Computed values

We ran PET-MAD-S 1.6 (machine-learned potential) on Ag3Cu4Al3 in P3m1 (+4.5% biaxial strain in the (0001) plane) and found that its volume is 15.2 Å³/atom.

We ran revPBE on InBP2 in P3m1 (+1% uniaxial strain along [0001]) and found that its density of states within about 0.2 eV of the Fermi level is 0.099 states/eV per atom, its energy relative to the unstrained cell is 1.467 meV/atom and its uniaxial stress, positive in tension is 2.033 GPa.

When HfZr3Se8 in P-3m1, no. 164 is calculated with r2SCAN+rVV10, the volume is 25.5 Å³/atom.

When TaWMo2Se8 in Cm, no. 8 (uniaxially strained by +0.75% along [001]) is calculated with PBE+D3(BJ), the lattice constant a is 25.88 Å, the lattice constant b is 3.313 Å, the lattice constant c is 5.796 Å, the density is 8.149 g/cm³, the mean distance to the nearest neighbour is 2.543 Å and the shortest distance from Mo to its first shell of neighbours is 2.536 Å.

When MoHfS4 in P-6m2, no. 187 is calculated with PBE+D3(BJ), the energy of formation is -1.17 eV/atom.

We ran PBE+D3(BJ) on SbVAs2F2 in P-6m2, no. 187 and found that its density of states within about 0.2 eV of the Fermi level is 0.366 states/eV per atom.

When Mg3Zn4S2Se5 in R3m, no. 160 (+1.12% [1-100]/[0001] shear strain) is calculated with PBE, the mean distance to the nearest neighbour is 2.467 Å, the shortest distance from Se to its first shell of neighbours is 2.478 Å and the longest distance from Se to its first shell of neighbours is 2.597 Å.

When rhombohedral CdSnO3 (-0.5% equibiaxial strain in (0001)) is calculated with PBEsol, the strain normal to the (0001) plane is 0.556 %.

We ran PBEsol on Cs2GeI6 in Fm-3m (-1.2% uniaxial strain along [110]) and found that its calculated band gap is 0.00 eV.

When CO2 in P6222, no. 180 (under 9 GPa pressure) is calculated with AM05, the volume is 7.8 Å³/atom. As measured, CO2 (Pa-3) at ambient pressure has a volume of 14.82 Å³/atom (150 K, diffraction).

When In3AsSb2 in Imm2 (at 4 GPa) is calculated with PET-OMat-S (machine-learned potential) (remark: without LO-TO splitting), the top optical phonon is 222 cm-1.

When a two-dimensional (2D) nanosheet of Sn2VSe6 (+1.5% in-plane biaxial strain) is calculated with r2SCAN, the work function is 5.99 eV.

When Sr3Cd in Fm-3m is calculated with PBE+D3, the volume is 40.3 Å³/atom.

We ran r2SCAN+rVV10 on Y2CoGa8 in P4/mmm, no. 123 and found that its energy of formation is -0.51 eV/atom.

We ran PBEsol on Bi2WO6 in Cmce, no. 64 ([001] axis strained by +2%, remaining dimensions unchanged) and found that its hole mass (harmonic mean over directions) is 1.901 m_e, its energy relative to the unstrained cell is 4.309 meV/atom and its uniaxial stress, positive in tension is 5.533 GPa.

When Cu2CoSnTe4 in C2, no. 5 is calculated with PBE, the volume is 28.4 Å³/atom.

When Lu6GaAlC2 in P4/mmm, no. 123 is calculated with PET-OMat-S (machine-learned potential) (remark: without LO-TO splitting), the top optical phonon is 539 cm-1.

We ran HSE06@PBE on Sr2ZrSnO6 in Fm-3m, no. 225 and found that its calculated smallest direct gap is 5.995 eV.

We ran PBEsol on Si3Ge2Sn in Imm2 and found that its energy of formation is 0.07 eV/atom.

We ran PBE on SrMnBi2 in P4/nmm, no. 129 and found that its largest spin moment on one atom is 3.618 μB. In experiments on SrMnBi2 (I4/mmm), the ordered moment is 3.75 μB (for Mn, at 10 K, by neutron diffraction, on a single crystal).

When As2TaNb3Ge4Sb2 in I4mm, no. 107 is calculated with WC, the density of states within about 0.4 eV of the Fermi level is 0.288 states/eV per atom.

When TaP in P-6m2 is calculated with HSE03, the calculated band gap is 0.00 eV. Measurements on TaP (I41md) find a band gap of 0 eV (metallic, no gap).

We ran LDA on ZnPbO2 in P4mm (-3% uniaxial strain along [100]) and found that its mean electron mass is 0.52 m_e.

When wurtzite AlP is calculated with PBEsol, the lowest optical phonon at the zone centre (negative if imaginary) is 99.10 cm⁻¹.